orthorhombic Zr4NO (Pmmm, #47) | MACE-MPA-0 (machine-learned potential) | average volume per atom: 16.4 Å^3/atom
orthorhombic Bi2Te3 (bismuth telluride) (Fdd2, #43) | GFN1-xTB (tight binding) (remark: doubtful: it relaxed to a cell whose proportions differ from the given one's by over 8%) | average volume per atom: 29.0 Å^3/atom [lab value: Bi2Te3 (R-3m): volume = 33.87 Å³/atom (diffraction)]
Hf7Mo (P4/mmm) | r2SCAN+SOC | average volume per atom: 21.4 Å^3/atom
rhombohedral In4B3N6P (R3m, #160) | GGA-PBEsol | average volume per atom: 12.2 Å^3/atom
orthorhombic MgSi2O5 (Cmcm, #63) | SG4 | average volume per atom: 9.4 Å^3/atom
orthorhombic V2MoWS8 (Pmm2, #25) | rVV10 | average volume per atom: 18.2 Å^3/atom
monoclinic Cr3PtAu4 (P2/m, #10), -1.2% uniaxial strain along [100] | PET-OMat-S (machine-learned potential) | average volume per atom: 16.6 Å^3/atom
SrPd2AsP3 (Imm2), +1.6% biaxial strain in the (010) plane | HSE | average volume per atom: 20.6 Å^3/atom